{"compound": "Ag5Cu3", "space_group": "P2/m, No. 10", "system": "biaxial ε_∥ = -0.8%, (001) plane", "method": "PBEsol", "atomic volume [Å³/atom]": 15}
{"compound": "Zr3TiTa2Ge4", "space_group": "Amm2, No. 38", "method": "PBEsol", "atomic volume [Å³/atom]": 17}
{"compound": "CoPtPd2", "space_group": "Pmmm, No. 47", "method": "PBEsol", "atomic volume [Å³/atom]": 14}
{"compound": "C18Br2F10N2S2", "space_group": "P2_1/c, No. 14", "system": "under an applied pressure of 2 GPa", "observed": "C18Br2F10N2S2 (P21/c) at ambient pressure: volume 14.10 Å³/atom (110 K, diffraction)", "method": "r2SCAN+D3(BJ)-ATM", "atomic volume [Å³/atom]": 13}
{"compound": "TiMn2", "space_group": "Fd-3m, No. 227", "system": "parallel spins", "observed": "TiMn2 (P63/mmc): volume 13.27 Å³/atom (diffraction)", "method": "PBEsol", "atomic volume [Å³/atom]": 12}
{"compound": "PdGeSe4", "space_group": "P2/m, No. 10", "system": "biaxial ε_∥ = +2%, (100) plane", "method": "r2SCAN+D3(BJ)", "atomic volume [Å³/atom]": 23}
{"compound": "InAlWS6", "space_group": "P-31c", "method": "PBEsol", "atomic volume [Å³/atom]": 20}
{"compound": "Co3GaAl2", "space_group": "I4/mmm, No. 139", "system": "ordered, space group I4/mmm, 56% unlike pairs", "method": "r2SCAN", "atomic volume [Å³/atom]": 11}
{"compound": "Cs4RbAuO2Se", "space_group": "P4/mmm", "method": "r2SCAN", "atomic volume [Å³/atom]": 37}
{"compound": "Y2Ni2Zn", "space_group": "Immm, No. 71", "method": "HSE06", "atomic volume [Å³/atom]": 18}
{"compound": "CO2-III", "observed": "CO2 (Pa-3): volume 14.82 Å³/atom (150 K, diffraction)", "method": "r2SCAN+D3(BJ)", "remark": "doubtful: two programs disagree under rVV10", "atomic volume [Å³/atom]": 14}
{"compound": "Pb2Cd3Se3Te2", "space_group": "R3m, No. 160", "method": "PBEsol", "atomic volume [Å³/atom]": 34}
{"compound": "Ca3Zn", "space_group": "Cmcm, No. 63", "method": "r2SCAN", "atomic volume [Å³/atom]": 34}
{"compound": "C8H7BrO2", "space_group": "P-1, No. 2", "system": "under an applied pressure of 2 GPa", "observed": "C8H7BrO2 (P-1) at ambient pressure: volume 10.70 Å³/atom (173 K, diffraction)", "method": "r2SCAN+D3(BJ)", "atomic volume [Å³/atom]": 9}
{"compound": "C4H3BrN2", "space_group": "P2_1/c, No. 14", "observed": "volume 12.61 Å³/atom (193 K, diffraction)", "method": "HSE06+D3(BJ)", "atomic volume [Å³/atom]": 12}
{"compound": "InS", "space_group": "P6_3/mmc, No. 194", "observed": "InS (Pnnm): volume 23.29 Å³/atom (diffraction)", "method": "PET-OMAD-S+D3(BJ) (machine-learned potential)", "atomic volume [Å³/atom]": 25}
{"compound": "CrAg3Te4", "space_group": "P-43m, No. 215", "method": "PET-OMat-S (machine-learned potential)", "atomic volume [Å³/atom]": 35}
{"compound": "AgAu3In4O8", "space_group": "Imm2, No. 44", "method": "PBEsol", "atomic volume [Å³/atom]": 15}
{"compound": "Mo3S4", "space_group": "R-3", "observed": "volume 18.99 Å³/atom (diffraction)", "method": "r2SCAN", "atomic volume [Å³/atom]": 19}
{"compound": "VSi2C3", "space_group": "P3m1, No. 156", "system": "under an applied pressure of 6 GPa", "method": "PBEsol", "atomic volume [Å³/atom]": 10}
{"compound": "NaScTe2", "space_group": "R-3m, No. 166", "method": "r2SCAN", "atomic volume [Å³/atom]": 29}
{"compound": "W4Cr3ReSn4", "space_group": "Amm2", "method": "r2SCAN", "atomic volume [Å³/atom]": 17}
{"compound": "Ag3ZrSe4", "space_group": "Pmm2", "method": "PBEsol", "atomic volume [Å³/atom]": 26}
{"compound": "Ti3WCN2", "space_group": "Imm2", "method": "r2SCAN", "atomic volume [Å³/atom]": 11}
{"compound": "C28H24N2O4S4", "space_group": "P-1, No. 2", "system": "under an applied pressure of 3 GPa", "observed": "C28H24N2O4S4 (P-1) at ambient pressure: volume 10.78 Å³/atom (296 K, diffraction)", "method": "rVV10", "remark": "doubtful: the cell isn't fully relaxed", "atomic volume [Å³/atom]": 9}
{"compound": "ZrPtAl", "space_group": "P-62m, No. 189", "method": "CHGNet 0.3.0 (machine-learned potential)", "atomic volume [Å³/atom]": 18}
{"compound": "Sc2CuIn3", "space_group": "P3m1, No. 156", "method": "PET-OMAD-S (machine-learned potential)", "atomic volume [Å³/atom]": 21}
{"compound": "MgSb2", "space_group": "Cmce", "method": "TM", "atomic volume [Å³/atom]": 27}
{"compound": "TiNi4Al5", "space_group": "P4/mmm, No. 123", "system": "biaxial ε_∥ = +1%, (001) plane", "method": "MEAM (force field)", "remark": "doubtful: it relaxed to a cell whose proportions differ from the given one's by over 8%", "atomic volume [Å³/atom]": 13}
{"compound": "PdZnC4N4", "space_group": "P42/mcm", "system": "at 3 GPa", "method": "PET-OMat-S (machine-learned potential)", "atomic volume [Å³/atom]": 17}
{"compound": "Al6Se5S", "space_group": "P3m1, No. 156", "system": "biaxial ε_∥ = +3%, (0001) plane", "method": "MACE-MPA-0+D3(BJ) (machine-learned potential)", "atomic volume [Å³/atom]": 25}
{"compound": "Mn2CoGe", "space_group": "P4/mmm", "method": "HSE12", "remark": "doubtful: it relaxed to a cell whose proportions differ from the given one's by over 8%", "atomic volume [Å³/atom]": 15}